Sc4O3S3 in P2/m
functional: SevenNet-l3i5 (machine-learned potential)
ΔE_f: -2.42 eV atom⁻¹

Nb2Zr2HfN5 in R3m, in the HfTi2Nb2N5 lattice
functional: r²SCAN
calculated band gap: 0.00 eV

Ga2Ge2O7 in Fd-3m
functional: GGA-PBEsol
orientationally averaged effective hole mass (harmonic average): 1.569 mₑ

AlBSb2 in Amm2
functional: LDA
V/N: 21.7 Å³/atom

Ni8CoFe3 in Pmmm, -2.25% (100) biaxial strain
functional: EAM (force field)
energy difference ΔE with respect to the unstrained lattice: 6.083 meV/atom
average of the two in-plane principal stresses (tension taken as positive): -4.155 GPa

titanium dioxide in P3_121
functional: rigid-ion Morse (force field)
V/N: 19.2 Å³/atom
expt.: TiO2 (P42/mnm): volume 10.41 Å³/atom (diffraction)

Ge2CO6 in C2, +4.5% [010]/[100] shear strain
functional: WC
m_e*: 0.55 mₑ

W2Mo2S7Se in Pm, -2.4% biaxial strain in the (001) plane, other dimensions held
functional: r²SCAN+D3(BJ)
average nearest-neighbor distance: 2.395 Å
distance from sulfur to the closest atom in its first coordination shell: 2.380 Å
distance from sulfur to the furthest atom in its first coordination sphere: 2.394 Å

Nb3HfO8 in Immm, in the HfTi3O8 lattice
functional: r²SCAN
average nearest-neighbor distance: 1.962 Å
avg. NN distance at the Nb site (6 neighbors): 1.988 Å

ZrSnS3Se in P3m1, +1.5% biaxial strain in the (0001) plane
functional: HSE06@PBE
calculated band gap: 1.39 eV

GaW4Se8 in F-43m
functional: PET-MAD-S 1.6 (machine-learned potential)
arithmetic mean of the Voigt and Reuss shear moduli: 48.74 GPa
polycrystalline Young's modulus (Hill): 124.8 GPa
second-order elastic constant C11: 149.0 GPa
second-order elastic constant C12: 67.76 GPa
second-order elastic constant C44: 55.07 GPa

Pt4NiGe5 in P3m1
functional: GGA-PBE
V/N: 17.6 Å³/atom